Computed values

With PET-OMat-S (machine-learned potential), we obtain for Co5Al2Cu (P3m1) a Voigt–Reuss–Hill shear modulus of 78.59 GPa, a Hill Young's modulus EH of 201.5 GPa, an elastic tensor component C11 of 247.6 GPa, an elastic tensor component C12 of 107.1 GPa, an elastic tensor component C13 of 92.74 GPa and an elastic tensor component C33 of 311.7 GPa. Calculations on CdZnO2 (P-4m2) with DFT (PBE) yield a Voigt–Reuss–Hill shear modulus of 27.00 GPa, a Hill Young's modulus EH of 74.80 GPa, an elastic tensor component C11 of 158.1 GPa, an elastic tensor component C12 of 63.91 GPa, an elastic tensor component C13 of 100.7 GPa and an elastic tensor component C33 of 134.2 GPa. Calculations on Ga4Al4N7P (Cm) with MACE-MPA-0+D3(BJ) (machine-learned potential) yield a Voigt–Reuss–Hill shear modulus of 80.64 GPa, a Hill Young's modulus EH of 204.2 GPa, an isotropic Poisson ratio (VRH) of 0.266, an empirical-model Hv of 12.18 GPa, an aggregate compressional wave velocity VP of 7.515 km/s and a polycrystalline transverse sound velocity of 4.243 km/s. Calculations on NiZnSSe (Cm) with MACE-MPA-0 (machine-learned potential) yield a Voigt–Reuss–Hill shear modulus of 21.17 GPa, a Hill Young's modulus EH of 56.97 GPa, a highest phonon frequency at q = 0 for the cell used in the calculation of 281.5 cm⁻¹, an isotropic Poisson ratio (VRH) of 0.345, an aggregate compressional wave velocity VP of 4.255 km/s and a polycrystalline transverse sound velocity of 2.068 km/s. With SevenNet-0 (machine-learned potential), we obtain for Cs2AgFeCl6 (P4/mmm) a Voigt–Reuss–Hill shear modulus of 10.96 GPa, a Hill Young's modulus EH of 28.34 GPa, an elastic tensor component C11 of 48.19 GPa, an elastic tensor component C12 of 20.23 GPa, an elastic tensor component C13 of 13.45 GPa and an elastic tensor component C33 of 26.44 GPa. Calculations on Ga4AlP3As2 (Cm) with GFN1-xTB (tight binding) yield a Voigt–Reuss–Hill shear modulus of 35.69 GPa, a Hill Young's modulus EH of 90.47 GPa, an isotropic Poisson ratio (VRH) of 0.268, an empirical-model Hv of 5.389 GPa, an aggregate compressional wave velocity VP of 5.292 km/s and a polycrystalline transverse sound velocity of 2.981 km/s. With DFT-LDA, we obtain for Sn2SSe (P4/mmm) a Voigt–Reuss–Hill shear modulus of 31.47 GPa, a Hill Young's modulus EH of 80.78 GPa, an elastic tensor component C11 of 103.6 GPa, an elastic tensor component C12 of 69.28 GPa, an elastic tensor component C13 of 13.51 GPa and an elastic tensor component C33 of 159.3 GPa. Calculations on FePd (R-3m) with SevenNet-0 (machine-learned potential) yield a Voigt–Reuss–Hill shear modulus of 49.53 GPa, a Hill Young's modulus EH of 129.0 GPa, an elastic tensor component C11 of 153.8 GPa, an elastic tensor component C12 of 40.11 GPa, an elastic tensor component C13 of 69.20 GPa and an elastic tensor component C33 of 442.0 GPa. With PET-MAD-S 1.6 (machine-learned potential), we obtain for Mg3Hg3Se2Te4 (P3m1) (on the lattice of Cd3Hg3Se2Te4) a Voigt–Reuss–Hill shear modulus of 14.03 GPa, a Hill Young's modulus EH of 37.20 GPa, an elastic tensor component C11 of 57.79 GPa, an elastic tensor component C12 of 26.39 GPa, an elastic tensor component C13 of 21.78 GPa and an elastic tensor component C33 of 64.88 GPa. Calculations on Nb2NPO (P2/m) with PET-OMAD-S (machine-learned potential) yield a Voigt–Reuss–Hill shear modulus of 46.70 GPa and a Hill Young's modulus EH of 126.8 GPa. Calculations on SnSi3O8 (P1) with rigid-ion Morse (force field) (remark: doubtful: it relaxed to a cell whose proportions differ from the given one's by over 8%) yield a Voigt–Reuss–Hill shear modulus of 14.32 GPa, a Hill Young's modulus EH of 38.64 GPa, an isotropic Poisson ratio (VRH) of 0.349, an aggregate compressional wave velocity VP of 5.260 km/s, a polycrystalline transverse sound velocity of 2.534 km/s and a θD from elastic constants of 309.7 K. With EAM (force field), we obtain for Fe2Co3Pt3 (R-3m) a Voigt–Reuss–Hill shear modulus of 75.12 GPa, a Hill Young's modulus EH of 205.9 GPa, an elastic tensor component C11 of 399.6 GPa, an elastic tensor component C12 of 212.5 GPa, an elastic tensor component C13 of 184.7 GPa and an elastic tensor component C33 of 421.5 GPa. Calculations on Pb2NCl (R-3m) with PET-MAD-S 1.6 (machine-learned potential) yield a Voigt–Reuss–Hill shear modulus of 14.86 GPa, a Hill Young's modulus EH of 41.13 GPa, an elastic tensor component C11 of 77.45 GPa, an elastic tensor component C12 of 46.94 GPa, an elastic tensor component C13 of 46.42 GPa and an elastic tensor component C33 of 98.99 GPa. With MEAM (force field), we obtain for Mn3Fe8Co (R32) a Voigt–Reuss–Hill shear modulus of 46.11 GPa, a Hill Young's modulus EH of 126.9 GPa, an elastic tensor component C11 of 236.3 GPa, an elastic tensor component C12 of 148.1 GPa, an elastic tensor component C13 of 123.9 GPa and an elastic tensor component C33 of 270.1 GPa. With PET-MAD-S 1.6 (machine-learned potential), we obtain for BaCaW2O8 (I-4) a Voigt–Reuss–Hill shear modulus of 29.69 GPa, a Hill Young's modulus EH of 78.61 GPa, an elastic tensor component C11 of 120.2 GPa, an elastic tensor component C12 of 62.79 GPa, an elastic tensor component C13 of 51.02 GPa and an elastic tensor component C33 of 104.0 GPa. Calculations on beta-MoSi2 (P6222) with MACE-MPA-0 (machine-learned potential) yield a Voigt–Reuss–Hill shear modulus of 173.8 GPa, a Hill Young's modulus EH of 426.8 GPa, an elastic tensor component C11 of 482.2 GPa, an elastic tensor component C12 of 109.2 GPa, an elastic tensor component C13 of 168.5 GPa and an elastic tensor component C33 of 499.9 GPa. In the lab, MoSi2 (I4/mmm) shows a Young's modulus of 440 GPa (at room temperature). In the lab, MoSi2 (tetragonal, I4/mmm) shows a shear modulus of 162.9 GPa (298 K, sample density 5.966 g/cm3, about 95% dense). With MACE-MPA-0+D3(BJ) (machine-learned potential), we obtain for In7N2P3As2 (Cm) a Voigt–Reuss–Hill shear modulus of 26.67 GPa and a Hill Young's modulus EH of 71.46 GPa. With PET-OMat-S (machine-learned potential), we obtain for Rb2PdBr4 (P4/mmm) a Voigt–Reuss–Hill shear modulus of 5.26 GPa, a Hill Young's modulus EH of 13.15 GPa, an elastic tensor component C11 of 17.97 GPa, an elastic tensor component C12 of 3.00 GPa, an elastic tensor component C13 of 5.15 GPa and an elastic tensor component C33 of 16.66 GPa. With PET-OMAD-S (machine-learned potential), we obtain for Zn2HgSeTe2 (I-4m2) a Voigt–Reuss–Hill shear modulus of 20.01 GPa, a Hill Young's modulus EH of 52.96 GPa, an elastic tensor component C11 of 80.73 GPa, an elastic tensor component C12 of 26.48 GPa, an elastic tensor component C13 of 41.88 GPa and an elastic tensor component C33 of 67.14 GPa. Calculations on Suzuki-type Li6MgCl8 (Fm-3m) with MACE-MPA-0 (machine-learned potential) yield a Voigt–Reuss–Hill shear modulus of 18.29 GPa, a Hill Young's modulus EH of 46.02 GPa, an elastic tensor component C11 of 50.09 GPa, an elastic tensor component C12 of 22.48 GPa, an elastic tensor component C44 of 22.08 GPa and an isotropic Poisson ratio (VRH) of 0.258. With PET-OMat-S (machine-learned potential), we obtain for Li8NbO6 (R-3) a Voigt–Reuss–Hill shear modulus of 41.16 GPa, a Hill Young's modulus EH of 108.4 GPa, an elastic tensor component C11 of 162.8 GPa, an elastic tensor component C12 of 82.33 GPa, an elastic tensor component C13 of 58.22 GPa and an elastic tensor component C33 of 167.5 GPa. Calculations on SrAgPO4 (Cmcm) with MACE-MPA-0+D3(BJ) (machine-learned potential) yield a Voigt–Reuss–Hill shear modulus of 22.15 GPa, a Hill Young's modulus EH of 61.16 GPa, an isotropic Poisson ratio (VRH) of 0.380, an aggregate compressional wave velocity VP of 4.872 km/s, a polycrystalline transverse sound velocity of 2.140 km/s and a θD from elastic constants of 296.8 K. With MACE-MPA-0 (machine-learned potential), we obtain for HfTiO2S2 (Cmmm) a Voigt–Reuss–Hill shear modulus of 50.15 GPa and a Hill Young's modulus EH of 130.2 GPa. With MACE-MPA-0 (machine-learned potential), we obtain for LiAsO3 (R-3c) a Voigt–Reuss–Hill shear modulus of 15.91 GPa, a Hill Young's modulus EH of 40.95 GPa, an elastic tensor component C11 of 91.21 GPa, an elastic tensor component C12 of 45.86 GPa, an elastic tensor component C13 of 3.79 GPa and an elastic tensor component C33 of 41.13 GPa.